cubic intermetallic Li3Zn [Fm-3m]
functional: PBE+SOC
density of states within about 0.2 eV of the Fermi level: 0.458 states/eV per atom
mean Fermi velocity: 7.426 10⁵ m/s

NbS2 (niobium disulfide), 2D slab, isotropic in-plane strain of +6%
functional: PBE
density of states within about 0.2 eV of the Fermi level: 1.080 states/eV per atom
energy relative to the unstrained cell: 96.99 meV/atom
mean in-plane stress, positive in tension: 6.905 N/m

zinc blende aluminum phosphide [F-43m]
functional: PBEsol
bulk modulus: 87 GPa
observed: bulk modulus 95 GPa

cubic lanthanum iron aluminum oxide La2FeAlO6 [Fm-3m], at a pressure of 5 GPa
functional: HSE06
largest spin moment on one atom: 2.881 μB

tetragonal potassium yttrium titanium oxide KYTi2O6 [P4/mmm]
functional: r2SCAN
theoretical band gap: 2.08 eV

InAlGa2As2Sb2 [Pm]
functional: PBE+D3(BJ)+SOC
remark: doubtful: it includes the strain energy of another functional's geometry
formation energy: -0.15 eV per atom

CrPS4 (chromium thiophosphate), 2D slab, isotropic in-plane strain of +1%
functional: rVV10
electron affinity: 5.14 eV

trigonal copper scandium gallium oxide Cu2ScGaO4 [P-3m1]
functional: LDA
theoretical band gap: 1.07 eV

monoclinic indium gold oxide In3Au5O4 [C2/m]
functional: PBE
density of states within about 0.4 eV of the Fermi level: 0.167 states/eV per atom

GeSiS4 [I-4], +1.5% uniaxial strain along [001]
functional: PET-OMat-S (machine-learned potential)
remark: without LO-TO splitting
highest zone-center phonon frequency: 506 cm⁻¹

cubic potassium hexafluorosilicate, under uniaxial strain of +1.6% in the [001] direction
functional: BLYP
remark: doubtful
hole mass (harmonic mean over directions): 5.046 m_e

hexagonal WP (tungsten phosphide) [P-6m2]
functional: AM05
volume: 14.2 Å³ per atom
observed: WP (Pnma): volume 14.39 Å³/atom (diffraction)

hexagonal Ga2NCl [P-6m2]
functional: rev-vdW-DF2
density: 3.848 g/cm³
mean distance to the nearest neighbour: 2.218 Å
lattice constant a: 3.255 Å
lattice constant c: 17.77 Å
mean distance from the N site to its 3 nearest neighbours: 1.879 Å

WC-type niobium nitride [P-6m2], at a pressure of 6 GPa
functional: AM05
remark: doubtful
Drude plasma energy (in the basal plane): 1.826 eV
Drude plasma energy (along c): 1.521 eV
observed: NbN (Fm-3m): plasma energy 8.89 eV (film, Drude-Lorentz fit to a published dielectric function), plasma energy 10.6 eV (film, ellipsometry)

orthorhombic CdZnS2O8 [Amm2]
functional: PBEsol
remark: doubtful
hole mass (harmonic mean over directions): 3.402 m_e

orthorhombic tantalum niobium nitride TaNbN2 [Imm2], ordered, space group Imm2, 75% unlike pairs
functional: PBE
volume: 10.9 Å³ per atom